According to PET-OMat-S (machine-learned potential), NaNbS₂ in No. 187 (-1% biaxial strain in the (0001) plane) has a volume of 18 Å³ per atom. Measurements on unstrained NaNbS2 (P63/mmc) find a volume of 17.81 Å³/atom (diffraction).
According to r²SCAN, Nb5Ir in C2/m has a bulk elastic modulus of 210 GPa.
According to HSE, Ir₃Pd in No. 59 has a density of states N(E) averaged over approximately EF ± 0.2 eV of 1.007 states/eV per atom.
At the r²SCAN level, Nb₂Mn₂FeAl in No. 63 shows a magnetization M of 0.6 Bohr magnetons per atom.
According to HSE, Ge₂Si₇C in No. 44 (+3% shear strain between [010] and [100]) has a theoretical E_gap of 0.4 eV.
According to r²SCAN, TaNb2Ni2Al7 in Cm (at 16 GPa) has a volume of 14 Å³ per atom.
At the rev-vdW-DF2 level, PuCo₂ in No. 227 (remark: doubtful: the run may have ended in a false, metastable or unconverged electronic or spin state) shows a density of states N(E) averaged over approximately EF ± 0.2 eV of 3.300 states/eV per atom and a largest atomic spin magnetic moment of 0.000 Bohr magnetons.
According to HSE, MoPtPdCu in F-43m (remark: without LO-TO splitting) has a highest optical phonon frequency at Γ of 183 cm-1.